Calculated properties

With DFT (PBE), we obtain for rhombohedral MoWTaN3 [R3] ((0001) in-plane biaxial strain of -0.75%) a DOS near EF (about ±0.2 eV) of 0.494 states/eV per atom, a strain energy per atom of 2.421 meV per atom and a direction-averaged in-plane stress σip (positive for tension) of -5.131 GPa.

With DFT (r2SCAN), we obtain for rhombohedral Fe3Mn3O8 [R-3m] (remark: not the ground state) a net magnetization of 1.9 μB/atom.

With DFT (r2SCAN), we obtain for orthorhombic Pb2Al2Ba3 [Immm] (in the unit cell of Ba3Al2Sn2) a DOS near EF (about ±0.2 eV) of 0.323 states/eV per atom.

With DFT (PBE), we obtain for an isolated sheet of AsSbSeTe2 an average nearest-neighbor distance of 2.877 angstrom, a height difference Δz between the highest and lowest atoms of 7.068 angstrom, an a of 4.103 angstrom and a ⟨dNN⟩ (As site, 3-fold coordination) of 2.702 angstrom.

With DFT (PBE), we obtain for tetragonal Ga3PAs2 [I-4m2] (in the unit cell of Al3PAs2) a lowest zone-center optical phonon frequency (negative if imaginary) of 71.42 1/cm.

Calculations on alpha-PbO2-type stannic oxide ((010) in-plane biaxial strain of +2%) with PET-MAD-S 1.6 (machine-learned potential) yield a volume per atom of 12 Å^3/atom. As measured, unstrained SnO2 (P42/mnm) has a volume of 11.92 Å³/atom (diffraction).

Calculations on trigonal Bi2Sr2Se5 [P-3m1] with rev-vdW-DF2 yield a conduction-band effective mass of 0.19 mₑ.

Calculations on SrMgTi2O6 [I4mm] with rSCAN (remark: doubtful) yield a conduction-band effective mass of 0.90 mₑ.

Calculations on tetragonal TiCs2BrI5 [I4mm] with PET-OMAD-S (machine-learned potential) yield a Hill-averaged shear modulus GH of 6.61 GPa, an E_VRH of 16.83 GPa, a c11 of 23.22 GPa, a c12 of 5.00 GPa, a c13 of 9.14 GPa and a c33 of 18.06 GPa.

Calculations on monoclinic zirconium titanate (ZrTiO4) [P2/c] with AM05 yield a calculated Eg^dir of 2.806 eV. As measured, ZrTiO4 (alloy, Pbcn) has a band gap of 3.65 eV (diffuse reflectance at room temperature).

With MS2, we obtain for trigonal Sn3SeTe2 [P-3m1] a volume per atom of 29 Å^3/atom.

With PET-OMat-S (machine-learned potential), we obtain for rock-salt GaTe [Fm-3m] (remark: doubtful: it includes the strain energy of another functional's geometry) a formation energy from the elements of -0.2 eV atom⁻¹. As measured, GaTe (C2/m) has a formation enthalpy of -78.8 kJ/mol (298 K, calorimetry).

Calculations on trigonal GaInP2 [P3m1] ((0001) in-plane biaxial strain of +4.5%) with vdW-DF yield a volume per atom of 27 Å^3/atom.

Calculations on tetragonal AlLa6Mg [P4/mmm] with PET-OMAD-S (machine-learned potential) yield a volume per atom of 30 Å^3/atom.

With RPBE, we obtain for GaAl2N3 [Cmc21] (on the lattice of InAl2N3) a calculated energy gap of 2.5 eV. In experiments on GaAl2N3 (alloy, P63mc), the band gap is 4.87 eV (film, optical transmittance and reflectance).

With rev-vdW-DF2, we obtain for Ge2Ti2Te5 [P-3m1] (-0.75% biaxial strain in the (11-20) plane) a DOS near EF (about ±0.2 eV) of 0.744 states/eV per atom, a strain energy per atom of 0.781 meV per atom and a direction-averaged in-plane stress σip (positive for tension) of -0.606 GPa.

With rev-vdW-DF2, we obtain for hcp Pt [P63/mmc] a volume per atom of 16 Å^3/atom. When Pt (Fm-3m) is measured, the volume is 15.08 Å³/atom (diffraction).

Calculations on HfW2MoN4 [P-3m1] with DFT (r2SCAN) yield a volume per atom of 10 Å^3/atom.

Calculations on ScGa2Al3N6 [P3m1] with HSE03 yield a calculated Eg^dir of 3.885 eV.

With PET-MAD-S 1.6 (machine-learned potential), we obtain for trigonal In3AsSb2 [P3m1] a volume per atom of 33 Å^3/atom.

Calculations on orthorhombic Sb2V2P3Cl3 [Pmm2] with DFT (PBE) yield a DOS near EF (about ±0.2 eV) of 0.630 states/eV per atom, a spin polarisation near the Fermi level of 46.46 % and a largest atomic spin magnetic moment of 1.655 Bohr magnetons.

Calculations on a sheet of Ni2SeTe (+1.2% uniaxial strain along a shortest lattice vector) with PET-OMAD-S (machine-learned potential) yield a strain energy per atom of 0.159 meV per atom and a uniaxial stress as force per unit width (positive for tension) of 0.222 N/m.

With rSCAN, we obtain for an isolated sheet of stannous oxide (SnO) (ΔL/L0 = +4% along the in-plane direction orthogonal to a shortest lattice vector, other dimensions clamped) (remark: doubtful: it relaxed to a cell whose proportions differ from the given one's by over 8%) an orientationally averaged effective hole mass (harmonic average) of 1.084 mₑ, a strain energy per atom of -0.409 meV per atom and a uniaxial stress as force per unit width (positive for tension) of 0.071 N/m.

Calculations on orthorhombic Ti2CN [Pmm2] ((100) in-plane biaxial strain of +1.2%) with DFT (PBE) yield a DOS near EF (about ±0.2 eV) of 0.756 states/eV per atom, a Fermi-surface average of vF of 2.192 10⁵ m/s, a strain energy per atom of 4.688 meV per atom and a direction-averaged in-plane stress σip (positive for tension) of 5.803 GPa.

With PET-OMat-S+D3(BJ) (machine-learned potential), we obtain for trigonal Zn3SSe2 [P3m1] (+0.5% axial strain in the [1-100] direction) a volume per atom of 22 Å^3/atom.

With DFT (PBE), we obtain for monoclinic W5Mo3N8 [Cm] an a of 9.928 angstrom, a cell parameter along the b axis of 5.735 angstrom, a cell length c of 5.745 angstrom, a calculated density of 13.39 g/cc, an average nearest-neighbor distance of 2.162 angstrom and a lattice angle β of the conventional cell of 90.04 degrees.

Calculations on HfZrGe2O8 [I-4] with MACE-MPA-0 (machine-learned potential) (remark: without LO-TO splitting) yield a top zone-centre optical mode of 729 1/cm.

Calculations on cubic nickel disilicide (NiSi2) [Fm-3m] with DFT (r2SCAN) yield a density of states at the Fermi energy of 0.268 states/eV per atom and a Fermi-surface average of vF of 6.619 10⁵ m/s.

Calculations on Cs2O [R-3m] (+3% uniaxial strain along [1-100]) with DFT (PBE) (remark: without LO-TO splitting) yield a top zone-centre optical mode of 266 1/cm.

With DFT (PBE), we obtain for cubic perovskite lead metastannate (Pm-3m starting model) a volume per atom of 14 Å^3/atom. In experiments on PbSnO3 (Fd-3m), the volume is 15.39 Å³/atom (diffraction).

With DFT (PBE), we obtain for magnetite (ferrosoferric oxide) (remark: not the ground state) a formation energy from the elements of -1.1 eV atom⁻¹. Experiment gives it a formation enthalpy of -1118.4 kJ/mol (magnetite, α, 298 K).

With DFT (PBE), we obtain for monoclinic TiSi2O6 [C2] ((001) in-plane biaxial strain of -3%) (remark: doubtful) a conduction-band effective mass of 7.00 mₑ.